- AuCl4LiZn in P2: r2SCAN+rVV10 volume 24 Å^3/atom
- BrISe in Cm: r2SCAN+rVV10 volume 32 Å^3/atom
- CsO6ScSn2 in P-31m: r2SCAN+rVV10 volume 19 Å^3/atom
- AsCs8F21Hf4 in C2/m: DFT-r2SCAN volume 22 Å^3/atom
- CaF in P4/nmm: DFT-r2SCAN volume 22 Å^3/atom
- BaF4Pd in I4/mcm: DFT-r2SCAN volume 17 Å^3/atom
- F4K2Pd in C2/m: rev-vdW-DF2 volume 17 Å^3/atom
- AlO2Rb in I-42d: DFT-r2SCAN volume 15 Å^3/atom [observed: AlO2Rb (Fd-3m): volume 15.47 Å³/atom (diffraction)]
- P2S in C2221: r2SCAN+rVV10 volume 24 Å^3/atom
- Mo6NaS2Se6 in R-3: DFT-r2SCAN volume 21 Å^3/atom
- Cd2LaO6Sb in Pc: DFT-r2SCAN volume 13 Å^3/atom
- DyRhBi in Pnma: DFT-r2SCAN volume 22 Å^3/atom